Simulation summary

Calculations on Fe₄CoNi₃ (space group P4/mmm) with r²SCAN yield a volume of 11 Å³ per atom.
With HSE06, we obtain for wurtsalt ZnZrN₂ (space group P3m1) an elastic constant C13 of 91.76 GPa, an elastic constant C33 of 368.1 GPa, an elastic constant C44 of 57.38 GPa, a Poisson's ratio (Hill average) of 0.296, a longitudinal speed of sound in a polycrystal of 7.122 km/s and a transverse speed of sound in a polycrystal of 3.831 km/s.
With GGA-PBEsol, we obtain for Fe₃Ge (space group Pm-3m) (+1% strain applied along the [001] axis) a volume of 12 Å³ per atom. As measured, unstrained Fe3Ge (P63/mmc) has a volume of 12.21 Å³/atom (diffraction).
With LDA, we obtain for AgAl₅ (space group P-3m1) a density of states within about 0.2 eV of the Fermi level of 0.399 states/eV per atom.
With LDA, we obtain for CaPdPb₄ (space group Cmcm) (remark: doubtful: it includes the strain energy of another functional's geometry) a formation energy of -0.3 eV per atom.
Calculations on FeCoPdMn (space group I-4m2) (on the lattice of FePtPdMn) with GGA-PBEsol yield a calculated band gap of 0.0 eV.
Calculations on Co5Ni3Pd2 (space group Amm2) with GGA-PBEsol yield a volume of 11 Å³ per atom.
With GGA-PBEsol, we obtain for SnSi₆C₂Ge₅ (space group R3m) (under 1.5 GPa pressure) a volume of 19 Å³ per atom.